Computed values

Hg4S2SeTe (P1, no. 1), Cm-type order, 54% pairs of dissimilar atoms; PET-OMat-S (machine-learned potential); cell volume per atom: 30.3 Å3/atom
ZnBi2PbO6 (R3); PBE; formation enthalpy: -1.07 eV atom⁻¹
ZrSi2O6 (C2, no. 5), +1% [100] uniaxial strain; PET-OMAD-S (machine-learned potential); E(ε) − E(0): 0.264 meV/atom; uniaxial tensile stress (negative in compression): 0.563 GPa
EuZn2Ge2 (P4/nmm, no. 129), (110) plane strained biaxially by +3%; PET-OMat-S (machine-learned potential); cell volume per atom: 20.9 Å3/atom
Al2SeS (Cm); LDA (remark: doubtful); electron effective mass: 0.44 m_e
SeS2 (C2, no. 5), (010) plane strained biaxially by +1%; r²SCAN+rVV10; E(ε) − E(0): 1.018 meV/atom; average in-plane stress (σ_xx + σ_yy)/2 (tensile > 0): 0.639 GPa
Zn5MnSe2Te4 (Cm); MACE-MPA-0 (machine-learned potential); B_0: 47 GPa
FeCoB (Cm, no. 8); LAK; magnetic moment: 1.28 Bohr magnetons per atom
TiSiO4 (Cmmm); PBE; longest center-to-vertex distance in the Ti coordination polyhedron: 2.020 angstrom
Al2AsP (R-3m); PBE; C13: 62.25 GPa; C33: 147.1 GPa; C44: 53.76 GPa; free-carrier plasma energy averaged over all directions: 5.423 eV; Drude plasma frequency for light polarized in the basal plane: 5.556 eV; c-axis unscreened plasma energy: 5.148 eV
Co3Cu (I4/mmm), +1.6% biaxial strain in the (110) plane, other dimensions held; PBEsol; near-Fermi-level density of states (DOS, window half-width ≈ 0.2 eV): 1.287 states/eV per atom; mean Fermi speed: 2.469 10⁵ m/s; degree of spin polarisation around E_F: -74.66 %; largest local spin magnetic moment μ_spin: 1.742 Bohr magnetons; average in-plane stress (σ_xx + σ_yy)/2 (tensile > 0): 7.452 GPa
CaO; PBE; direction-averaged hole mass m_h (harmonic mean): 0.848 m_e; G_H: 74.17 GPa; E_Hill: 180.3 GPa; C11: 202.9 GPa; C12: 56.94 GPa; vs observed: shear modulus = 81 GPa (rock salt, 298 K, Hill average of single-crystal constants, ultrasonic pulse), Young's modulus = 181 GPa (polycrystal, 273 K), C11 = 223 GPa (NaCl type, single crystal, 298 K), C12 = 62 GPa
Hf4ZrN5 (I4/m, no. 87), (001) plane strained biaxially by +1.6%; PBEsol; near-Fermi-level density of states (DOS, window half-width ≈ 0.2 eV): 0.315 states/eV per atom; E(ε) − E(0): 11.93 meV/atom; average in-plane stress (σ_xx + σ_yy)/2 (tensile > 0): 10.20 GPa
Ta2VNb3C6 (C2/m, no. 12), (100) plane strained biaxially by +2.25%; PBEsol; near-Fermi-level density of states (DOS, window half-width ≈ 0.4 eV): 0.413 states/eV per atom; E(ε) − E(0): 25.23 meV/atom; average in-plane stress (σ_xx + σ_yy)/2 (tensile > 0): 16.03 GPa
Cd3SSe2 (Cm, no. 8), -1.5% uniaxial deformation along [001], cell otherwise fixed; Stillinger-Weber (force field); E(ε) − E(0): 2.063 meV/atom; uniaxial tensile stress (negative in compression): -1.661 GPa
RhSi (P2_1/c, no. 14), (001) plane strained biaxially by -1.5%; PBE (remark: doubtful); E(ε) − E(0): 7.018 meV/atom
AsNbSe4, sheet, keeping the AsNbS4 lattice; PBEsol; average nearest-neighbor distance: 2.508 angstrom; separation of the outermost nuclei along the surface normal: 3.475 angstrom; mean distance between the Se site and its first-shell neighbors: 2.562 angstrom
Mg2ZrGeO6 (R3), on the lattice of Mg2TiGeO6; PBE; average nearest-neighbor distance: 1.946 angstrom; mean distance between the zirconium site and the 6 closest atoms: 2.104 angstrom
In2AlPAs2 (Cm, no. 8), at 2 GPa; PBEsol; electron effective mass: 0.05 m_e
K2Ca2AsP (P4mm); PBE; static dielectric constant ε_0: 16.5
K4NaCl5 (R-3m, no. 166), (0001) plane strained biaxially by +2.4%; PBE; lattice constant a: 4.512 angstrom; cell parameter along the c axis: 53.12 angstrom; crystal density: 1.897 g cm⁻³; average nearest-neighbor distance: 3.133 angstrom; shortest K–X distance (X in the first shell): 3.188 angstrom; longest center-to-vertex distance in the K coordination polyhedron: 3.190 angstrom
LiCdF3 (Pm-3m, no. 221); r2SCAN; isotropic Poisson ratio (VRH): 0.293; longitudinal sound velocity v_l (polycrystalline): 5.446 km s⁻¹; aggregate shear-wave velocity V_S: 2.946 km s⁻¹; Θ_D (elastic): 456.6 K
rutile-type ZrO2; r2SCAN; calculated direct band gap: 4.184 eV; vs observed: ZrO2 (monoclinic, P21/c): smallest direct gap = 5.3 eV (electron energy loss spectroscopy)
La2ScAlO6 (P-6m2, no. 187); PBE; cell volume per atom: 14.5 Å3/atom